DFT results

With revTPSS, we obtain for CuYAs₂ [P4/nmm] a volume of 18.3 Å³ per atom. Experiment gives it a volume of 18.67 Å³/atom (293 K, diffraction). Calculations on Ce3GaBr3 [Pm-3m] with PET-OMat-S (machine-learned potential) yield a volume of 31.7 Å³ per atom. As measured, Ce3GaBr3 (Pm-3m) has a volume of 30.92 Å³/atom (293 K, diffraction). Calculations on Ta2Nb2CN3 [I4/mmm] (at 2.5 GPa) with r2SCAN yield a change in volume of -0.746 %. Calculations on NbTiBa₂O₆ [P4/mmm] ((001) in-plane biaxial strain of +2%, no out-of-plane cell relaxation) with PET-OMat-S (machine-learned potential) yield an energy relative to the unstrained cell of 12.18 meV/atom and a mean in-plane stress, positive in tension of 6.805 GPa. With PBEsol, we obtain for Co₃TaNb₂ [Cm] a formation energy of -0.04 eV per atom. Calculations on SnSiO₄ [P6₃] with rSCAN yield a mean electron effective mass of 0.59 electron masses. With MS2, we obtain for AlBN₂ [P6̄m2] (under an applied pressure of 2 GPa) a hole mass (harmonic mean over directions) of 1.797 m_e. With PBEsol, we obtain for SnSi4C3Ge2 [P3m1] (at 10 GPa) a density of states within about 0.2 eV of the Fermi level of 0.170 states/eV per atom. With PBEsol, we obtain for A15 niobium-tin a formation energy of -0.22 eV per atom. Measurements on NbSn0.3333 (alloy, Pm-3n) find a formation enthalpy of -21.59 kJ/mol, or -0.1678 eV/atom (298 K, Knudsen effusion mass spectrometry at high temperature). With PET-OMAD-S (machine-learned potential), we obtain for TaHfC₂ [C2/m] (C2/m ordered phase) a transverse speed of sound in a polycrystal of 3.492 km/s and an elastic Debye temperature of 510.7 K. Calculations on SnTiPb₂O₆ [I4mm] (uniaxial [100] strain of +2%) with SevenNet-l3i5 (machine-learned potential) yield an energy relative to the unstrained cell of 3.103 meV/atom and a uniaxial stress, positive in tension of 3.704 GPa. With PBEsol, we obtain for Ga₂InP₃ [P3m1] a calculated smallest direct gap of 0.936 eV. With PBEsol, we obtain for HgCuAg₂As₂S₆ [P1] a volume of 19.9 Å³ per atom. With SCAN, we obtain for GaInScN₃ [Imm2] (biaxially strained by +1.2% in the (001) plane) a calculated smallest direct gap of 1.748 eV. Calculations on AgCo [Fdd2] with EAM (force field) yield a transverse speed of sound in a polycrystal of 2.096 km/s and an elastic Debye temperature of 289.8 K. With WC, we obtain for antiperovskite PtCr₃N (nonmagnetic calculation) (remark: doubtful: it includes the strain energy of another functional's geometry) an energy relative to the ferromagnetic start of -1.27 meV per Cr atom. With SCAN, we obtain for Ga₂TeSe [R3̄m] (biaxially strained by +2% in the (112̄0) plane) a density of states within about 0.2 eV of the Fermi level of 0.402 states/eV per atom. With PBE+D3(BJ), we obtain for BiCo₅O₁₂ [C2/m] a volume of 10.8 Å³ per atom. Calculations on NbZrVN3 [Fmm2] with PBE yield a formation energy of -1.18 eV per atom. With PBE0@PBE, we obtain for Ga₂AsBr [R3m] ((0001) in-plane biaxial strain of +1%, no out-of-plane cell relaxation) (remark: doubtful: the step to a band edge, which was taken from another method's bands, may not hold here) a calculated smallest direct gap of 2.341 eV. Calculations on RbBr₂Cl [P4/mmm] with PBEsol yield a lattice constant a of 4.559 Å, a lattice constant c of 8.033 Å, a density of 2.792 g/cm³ and a mean distance to the nearest neighbour of 2.704 Å. Calculations on SVO₄F [Pnma] with r2SCAN yield a calculated gap between filled and empty bands at the mesh's k-points, which can be wider than the band gap (0 if under 0.1 eV) of 0.56 eV. Calculations on Zn₅MgO₆ [C222] (uniaxial [001] strain of +3%) with rigid-ion Morse (force field) yield an energy relative to the unstrained cell of 1.582 meV/atom and a uniaxial stress, positive in tension of 1.562 GPa. Calculations on Ga4NP3 [R3m] with PBE yield a formation energy of -0.26 eV per atom.